Computed values

In the lab, Fe (Im-3m) shows a volume of 11.64 Å³/atom (10 K, diffraction).
Q: What does DFT (r2SCAN) give for bcc Fe (Im$\bar{3}$m)?
A: The mean atomic volume is 12 Å^3/atom.

Q: What does DFT-PBE give for orthorhombic Mo$_{2}$IrCu (Pmm2) (at 8 GPa)?
A: The density of states at the Fermi level is 0.658 states/eV per atom and the Fermi-surface average of v$_{F}$ is 4.170 10⁵ m/s.

Task: estimate the r2SCAN+D3(BJ) result for ReTi2TaS8 (P2/m, monoclinic).
Answer: mean bond length between the Ti site and its 6 nearest neighbours 2.416 Å

Task: estimate the DFT-PBEsol result for hexagonal ThAl$_{2}$ (P6/mmm) (+2.4% uniaxial strain along [0001]).
Answer: calculated energy gap 0.0 eV

Experiment gives ScCrO3 (Pnma) an ordered moment of 2.7 μB (for Cr, 1.5 K, neutron powder diffraction).
Task: estimate the DFT-PBE result for rhombohedral ScCrO$_{3}$ (R3c) (spins alternating (10-10) planes).
Answer: maximum local spin moment 2.684 μB and energy referenced to the state obtained from a ferromagnetic (FM) initial guess -8.39 meV per Cr atom

Task: estimate the DFT (r2SCAN) result for orthorhombic CoNi$_{3}$Si$_{8}$ (Pmmm) (-1.5% biaxial strain in the (001) plane).
Answer: unit cell dimension a 3.733 Å, lattice parameter b 5.235 Å, length of lattice vector c 7.660 Å, density 5.098 g cm⁻³, average nearest-neighbor distance 2.286 Å and shortest Ni nearest-neighbour distance 2.284 Å

Q: What does DFT-PBEsol give for tetragonal MgGa$_{2}$GeN$_{4}$ (I$\bar{4}$) (+3% biaxial strain in the (110) plane, other dimensions held)?
A: The static dielectric constant ε$_{0}$ is 11.

Task: estimate the DFT-PBEsol result for cubic spinel CuRh$_{2}$O$_{4}$ (+1.5% uniaxial strain along [110]).
Answer: density 7.258 g cm⁻³, average nearest-neighbor distance 2.008 Å, shortest Rh nearest-neighbour distance 2.031 Å and d$_{max}$ from Rh to its first coordination shell 2.033 Å

Task: estimate the PBEsol+U result for cubic ordered Ba$_{0.5}$Ca$_{0.5}$HfO$_{3}$ (Fm$\bar{3}$m) (on the lattice of BaCaTi2O6).
Answer: electron effective mass 0.43 m_0

Measurements on unstrained BaS (cubic, Fm-3m) find a density of 4.25 g/cm³ (298 K).
Task: estimate the DFT-PBEsol result for hexagonal BaS (P6$_{3}$/mmc) (+0.8% uniaxial strain along [1-100]).
Answer: unit cell dimension a 4.398 Å, length of lattice vector c 7.673 Å, density 4.402 g cm⁻³, average nearest-neighbor distance 3.175 Å, shortest S nearest-neighbour distance 3.175 Å and d$_{max}$ from S to its first coordination shell 3.180 Å

Q: What does DFT (r2SCAN) give for tetragonal LiMnVF$_{6}$ (P4$_{2}$nm) (-2.25% biaxial strain in the (110) plane, other dimensions held)?
A: The DOS near E$_{F}$ (about ±0.4 eV) is 0.380 states/eV per atom, the spin polarization P close to the Fermi level is 100 %, the maximum local spin moment is 4.553 μB, the ΔE vs. the undeformed cell is 9.051 meV atom⁻¹ and the half-trace of the in-plane stress tensor (compression negative) is -5.265 GPa.

Q: What does r2SCAN+rVV10 give for Sc3TaO7 (C2221)?
A: The harmonic mean of the directional hole effective masses is 1.939 m_0.

Q: What does DFT-PBE give for cubic Mn$_{3}$Ni$_{5}$ (Im$\bar{3}$m)?
A: The formation enthalpy is 0.0 eV atom⁻¹.

Task: estimate the optB88-vdW result for HfSnTe4 (I-4) (+2.4% biaxial strain in the (001) plane).
Answer: harmonic mean of the directional hole effective masses 0.533 m_0

Task: estimate the DFT-PBE result for FeCr2O4 (Fd-3m) (remark: doubtful).
Answer: DOS near E$_{F}$ (about ±0.4 eV) 0.423 states/eV per atom and spin polarization P close to the Fermi level 88.98 %

Task: estimate the PBE+D3(BJ) result for monoclinic ordered Sb$_{2}$Se$_{1.5}$Te$_{1.5}$ (Pm) (-2% uniaxial strain along [100]) (remark: doubtful: the gap is so narrow that the bands may be inverted).
Answer: harmonic mean of the directional hole effective masses 0.250 m_0